Simulation summary

Q: What does DFT (r2SCAN) give for monoclinic BaTiGeO5 in C2/c, No. 15?
A: The cell volume per atom is 13.6 Å^3/atom.

Task: estimate the r2SCAN+U result for NiAl2O4 in Imma.
Answer: cell volume per atom 9.4 Å^3/atom

Task: estimate the r2SCAN+U result for tetragonal CaFe5O8 in I-4m2, No. 119.
Answer: cell volume per atom 11.6 Å^3/atom

Q: What does r2SCANh give for ZnBe2MoN4 in P-42m?
A: The cell volume per atom is 9.8 Å^3/atom.

Q: What does DFT (r2SCAN) give for tetragonal RbK3S2 in P4mm, No. 99?
A: The cell volume per atom is 32.8 Å^3/atom.

Task: estimate the DFT (PBE) result for Mg2Hf3Ta2O13 in P1.
Answer: cell volume per atom 11.2 Å^3/atom

Q: What does DFT (PBE) give for wurtzite LiI?
A: The cell volume per atom is 33.4 Å^3/atom.
As measured, LiI (Fm-3m) has a volume of 27.00 Å³/atom (diffraction).

Q: What does hybrid DFT (HSE06) give for B8 MnO?
A: The cell volume per atom is 10.9 Å^3/atom.
Experimentally, MnO (Fm-3m) has a volume of 10.97 Å³/atom (diffraction).